DFT results

[PET-MAD-S 1.6 (machine-learned potential)] Zr3Mo13 (space group Amm2, No. 38): volume = 16.7 Å³/atom
[GGA-PBEsol] Sr2CaSn3O9 (space group Pm): volume = 13.0 Å³/atom
[r²SCAN] SnGe4S5 (space group Immm), on the lattice of SnGe4Se5 (remark: doubtful: the gap is so narrow that the bands may be crossed or inverted): calculated band gap = 0.11 eV
[HSE06] In2S2Se (space group I41md, No. 109) (remark: doubtful: it includes the strain energy of another functional's geometry): energy of formation = -0.64 eV/atom
[MACE-MPA-0 (machine-learned potential)] CrFe2Ru (space group I4/mmm, No. 139): shear modulus (Hill average) = 83.60 GPa, Young's modulus (Hill average) = 210.7 GPa, elastic constant C11 = 195.5 GPa, elastic constant C12 = 121.2 GPa, elastic constant C13 = 112.2 GPa, elastic constant C33 = 237.4 GPa
[HSE06] NaAg2YCl6 (space group R3, No. 146): calculated smallest direct gap = 4.282 eV
[BEEF-vdW] Rh2Li3 (space group R-3m, No. 166), at 4 GPa: density of states within about 0.2 eV of the Fermi level = 0.947 states/eV per atom
[GGA-PBEsol] UPtGa5 (space group P4/mmm, No. 123): density = 10.47 g/cm³, mean distance to the nearest neighbour = 2.662 Å, lattice constant a = 4.294 Å, lattice constant c = 6.722 Å, mean distance from the Pt site to its 8 nearest neighbours = 2.564 Å; vs experiment: a = 4.341, c = 6.813 Å (HoGa5Co type)
[GGA-PBEsol] TiNbMo14 (space group Cmmm), +3% uniaxial strain along [001], other dimensions held: density of states within about 0.4 eV of the Fermi level = 0.610 states/eV per atom, uniaxial stress, positive in tension = 11.26 GPa
[PET-OMat-S (machine-learned potential)] Rb4AuI2Cl (space group P-1, No. 2): energy of formation = -1.38 eV/atom
[MS-B86bl] TaRuCu4 (space group F-43m, No. 216): volume = 12.5 Å³/atom
[r²SCAN] Ag4Pb (space group C2/m) (remark: doubtful: the cells may differ in a second way, such as a distortion that only some of them made, so their differences needn't come from the stated change): bulk modulus = 78 GPa
[MACE-MPA-0 (machine-learned potential)] Cd5SSeTe3 (space group R3m): energy of formation = -0.52 eV/atom
[PET-OMAD-S+D3(BJ) (machine-learned potential)] arsenic triselenide (space group C2/m, No. 12), at 3 GPa: volume = 20.2 Å³/atom; vs experiment: As2Se3 (C2/m) at ambient pressure: volume 23.13 Å³/atom (diffraction)
[LDA] Sc2Si4O11 (space group P-1), at 3 GPa (remark: doubtful): hole mass (harmonic mean over directions) = 3.323 m_e
[MS0] LaRuIrAsP (space group C2221): calculated band gap = 0.00 eV
[r²SCAN] Zr5Cr (space group Cmmm, No. 65): lattice constant a = 4.916 Å, lattice constant b = 15.14 Å
[GGA-PBEsol] Na2AgRhCl6 (space group Fm-3m, No. 225): energy of formation = -1.00 eV/atom
[HSE06] cupric oxide (space group C2/m, No. 12) (remark: doubtful): calculated band gap = 0.67 eV
[mBEEF] BiSeO (space group I4/mmm): volume = 20.8 Å³/atom
[r²SCAN] MnCo (space group Pm-3m, No. 221), +3% uniaxial strain along [001]: density of states within about 0.2 eV of the Fermi level = 0.762 states/eV per atom, mean Fermi velocity = 3.519 10⁵ m/s, spin polarisation near the Fermi level = 85.80 %, largest spin moment on one atom = 3.006 μB, energy relative to the unstrained cell = 8.381 meV/atom, uniaxial stress, positive in tension = 6.222 GPa
[rVV10] C17H10N5O8Te4 (space group P-1, No. 2): volume = 12.8 Å³/atom
[HSE06] Ag3ReF7 (space group Cm, No. 8): largest spin moment on one atom = 1.767 μB
[GGA-PBEsol] cesium hexachlorostannate (space group I4/mmm, No. 139), started as P4/mnc: volume = 30.6 Å³/atom; vs experiment: Cs2SnCl6 (Fm-3m): volume 30.97 Å³/atom (diffraction)